Computed values

Formula  Symmetry  Case  Method  Result  expt.
Mn2Sb2O5  C2  -  r2SCAN+U  total magnetic moment per atom 0.00 μ_B/atom  -
Sc3OsAl5  P-62m  -  DFT-r2SCAN  atomic volume 18.2 Å³/atom  -
YCuSeS  P21/c  -  r2SCAN+D4  formation energy per atom -1.54 eV per atom  -
MoCl2  C2/m  -  r2SCAN+U+rVV10  atomic volume 24.1 Å³/atom  MoCl2 (Cmce): volume = 24.79 Å³/atom (diffraction)
InAlO3  P63/mmc  -  DD-r2SCANH with spin-orbit coupling  Eg^dir − Eg (DD-r2SCANH) 0.32 eV  -
FeInI4Br  P1  -  r2SCAN+U+rVV10  computed min. direct gap 1.75 eV  -
MoI2Cl  Amm2  -  r2SCAN+rVV10  formation energy per atom -0.66 eV per atom  -
POI3  C2  -  DFT-HSE06  computed min. direct gap 2.05 eV  -
PrNiGe2  Cmcm  -  DFT-PBE  atomic volume 19.2 Å³/atom  -
antiperovskite Ca3SbN  -  -  r2SCAN+rVV10  density 3.77 g/cm³; cohesive energy of the solid 4.18 eV per atom  -
Au3GaSCl4  Cmcm  no spin  DFT-PBE  computed min. direct gap 2.70 eV  -
FeRhSi  P-3m1  -  r2SCAN+rVV10  formation energy per atom -0.46 eV per atom  -